First-principles data

| formula | space group | method | bulk modulus B [GPa] | experiment |
|---|---|---|---|---|
| hexagonal CaTi3N4 | P6_3/mmc, #194 | r2SCAN | 239 | - |
| rhombohedral Ti2Nb3Co4CuGe5 | R3m, #160 | r2SCAN | 175 | - |
| rhombohedral Cr3Rh2O12 | R-3, #148 | r²SCAN+U | 35 | - |
| rhombohedral Ba2PI | R-3m, #166 | r²SCAN+rVV10 | 30 | - |
| Na4SnP6O18 | P1 | r²SCAN+rVV10 | 48 | - |
| orthorhombic Hf4Pd3Se | Amm2, #38 | r2SCAN | 151 | - |
| HfTi5O6 | P-6 | r²SCAN+U | 190 | - |
| triclinic Pd4Pt16As5Se11 | P1, #1 | r2SCAN | 142 | - |
| WC-type MoN | P-6m2 | PBEsol | 380 | MoN (P63mc): bulk modulus = 345 GPa (powder, synchrotron X-ray diffraction in a diamond anvil cell) |
| orthorhombic Sr2Rh3Ir2B4 | F222, #22 | r2SCAN | 181 | - |
| monoclinic SrHoNiH5 | P2_1/c, #14 | r2SCAN | 54 | - |
| orthorhombic K2SnSi3O9·H2O | P2_12_12_1, #19 | r2SCAN | 54 | - |